Computed values

Crystal, Space group, Theory, Volume [Å³/atom], expt.
AuGaO2, R-3m, HSEsol, 12, -
Al2Ru2CoTi, #156, r2SCAN, 13, -
Zr35Po, P-6m2, r2SCAN, 24, -
MoTaAs, #129, r2SCAN+rVV10, 17, -
TiTl2O3, #62, HSE06, 20, -
Sn2Sr3Se5, #1, r2SCAN+rVV10, 30, -
Ti5ZnSb3, P63/mcm, PBEsol, 17, -
HfTiO4, C2/c, r2SCAN, 13, -
TaZrScKN4, #160, r2SCAN, 13, -
TiB2, #12, r2SCAN, 9, TiB2 (P6/mmm): volume = 8.59 Å³/atom (diffraction)
Sn6Cu5Ni2Sb2, #164, r2SCAN, 19, -
Dy2O3, P-3m1, r2SCAN+rVV10, 13, Dy2O3 (Ia-3): volume = 15.01 Å³/atom (diffraction)
GaAuHf, #216, PBE0, 20, -
Au8Co7AgO16, #164, r2SCAN+U, 11, -
Cd4Ca3Sr4Sb4Te5, #166, r2SCAN+rVV10, 32, -
Th2NiO4, #164, r2SCAN, 14, -
Ca16CuTi15O48, P-1, r2SCANh, 11, -
NiZnP2S6, #10, r2SCAN+rVV10, 19, -
BAsO3, #161, HSE06, 15, -
HgBe2Te3, Pmn21, r2SCAN+rVV10, 26, -
Nb2Al2GeSi, Pmma, r2SCAN, 16, -
Bi2TeS2, #62, rev-vdW-DF2, 30, -
Ni4CoSb4Te, #63, r2SCAN, 17, -
Cs2Ba2SrO4, P-3m1, r2SCAN+rVV10, 23, -
Pd3Hg7, P21/m, r2SCAN, 23, -
CsCuThSe3, Cmcm, HSE06, 31, -
NiLaO3, #14, r2SCAN, 13, NiLaO3 (R-3c): volume = 11.25 Å³/atom (diffraction)
SnCa2SrTe4, #123, r2SCAN+rVV10, 33, -
Ru4ThK2Si2P2, #139, r2SCAN+rVV10, 23, -
Pb2BF7, #166, r2SCAN+rVV10, 18, -
Nb3O4N2, #140, r2SCAN, 12, -
Ca2LiSi3, #191, PBEsol, 20, Ca2LiSi3 (Pnnm): volume = 21.59 Å³/atom (diffraction)